Simulation summary

Formula; Symmetry; Case; lab value; Theory; Remark; Result
orthorhombic NbTi3Si4; Pmmm, No. 47; -; -; DFT (PBE); -; D(E) averaged from about 0.2 eV below to about 0.2 eV above EF 0.587 states/eV per atom
orthorhombic In4Ga4Se6TeS; Amm2, No. 38; +2% strain along the [010] axis, no transverse cell relaxation; -; PET-OMAD-S (machine-learned potential); -; "strain energy per atom 1.234 meV atom⁻¹; applied uniaxial stress (σ > 0 for tension) 0.781 GPa"
TaNb3N4; Pmm2; -1.5% uniaxial strain along [010]; -; DFT (PBE); -; "a-axis length 2.919 Å; unit-cell parameter b 2.869 Å; lattice constant c 10.35 Å; ρ 9.878 g/cm³; mean nearest-neighbour distance 2.215 Å; minimum distance from Ta to its nearest neighbors 2.209 Å"
orthorhombic Ca2TiSnO6; Pmm2, No. 25; -; -; MACE-MPA-0 (machine-learned potential); -; "G_Hill 35.07 GPa; VRH-averaged elastic modulus E 94.39 GPa"
Y5GaN6; P-6m2; -; -; DFT (PBEsol); -; electron effective mass 0.34 m0
tetragonal RhCuAl2; P4mm, No. 99; -; -; DFT (r2SCAN); -; enthalpy of formation -0.5 eV per atom
trigonal Al2NAs; P3m1, No. 156; using the Al2NP cell parameters; -; PET-OMAD-S (machine-learned potential); -; "G_Hill 27.90 GPa; VRH-averaged elastic modulus E 78.10 GPa; elastic constant C11 157.3 GPa; elastic constant C12 108.0 GPa; elastic constant C13 102.2 GPa; elastic constant C33 251.4 GPa"
alpha-cristobalite SiO2; P41212; -; -; revPBE; -; ΔE (vs. P213 phase) -2.17 meV atom⁻¹
cubic SrTiO3; Pm-3m, No. 221; at 2 GPa; -; DFT (PBE); doubtful; directional harmonic mean hole mass ⟨1/mh*⟩⁻¹ 1.112 m0
vacancy-ordered double perovskite Cs2TeCl6; -; -1.5% strain along the [110] axis, no transverse cell relaxation; -; DFT (PBEsol); -; εs 7
monoclinic ordered Hf0.375Ti0.625N; P2/m, No. 10; -; -; DFT (r2SCAN); -; enthalpy of formation -2.0 eV per atom
Ga4AlBAs6; Cm; -; -; HSE06@PBE; -; computed direct gap Eg,dir 0.745 eV
monoclinic GaVC2; Cm, No. 8; biaxially strained by +1.5% in the (001) plane; -; DFT (PBEsol); -; "first-shell Ga bond distance (max.) 2.093 Å; relative change in the (001) interplanar spacing -1.435 %"
orthorhombic CdGeAs2; Amm2, No. 38; +2% biaxial strain in (001), no Poisson relaxation; -; SevenNet-0 (machine-learned potential); -; "strain energy per atom 5.417 meV atom⁻¹; mean in-plane normal stress in the tension-positive convention 1.539 GPa"
rhombohedral Fe2PF; R-3m, No. 166; -; -; DFT (PBEsol); doubtful: the cell's symmetry or starting geometry may have kept it from a lower structure; V/N 12 A^3/atom
gahnite (ZnAl2O4); -; biaxially strained by +3% in the (001) plane; -; revPBE; doubtful; directional harmonic mean hole mass ⟨1/mh*⟩⁻¹ 0.946 m0
monoclinic ordered Co2Si0.75Ge0.25; Pm, No. 6; biaxially strained by +1% in the (001) plane; -; DFT (PBE); -; V/N 11 A^3/atom
cubic TbIn2Ga; Fm-3m, No. 225; -; -; DFT (PBEsol); doubtful; enthalpy of formation -0.2 eV per atom
rhombohedral ordered In0.6Al0.4P; R3m, No. 160; -; -; MACE-MPA-0 (machine-learned potential); -; V/N 24 A^3/atom
hexagonal PbC6; P6/mmm, No. 191; -; -; DFT (LDA); doubtful: it includes the strain energy of another functional's geometry; enthalpy of formation 0.4 eV per atom
hexagonal TaVN2; P-6m2, No. 187; at 3 GPa; -; DFT (r2SCAN); -; volume change -0.851 %
hexagonal NaBeSb; P63/mmc, No. 194; biaxially strained by -2.4% in the (0001) plane; -; PBEsol+D3; without LO-TO splitting; ω_max(Γ) 595 cm-1
hexagonal HfMoN2; P-6m2, No. 187; ε_[1-100] = +1.6%, uniaxial; -; PET-OMat-S (machine-learned potential); -; V/N 13 A^3/atom
hcp Ta; -; -; Ta (P-421m): volume 18.41 Å³/atom (diffraction); EAM (force field); -; V/N 18 A^3/atom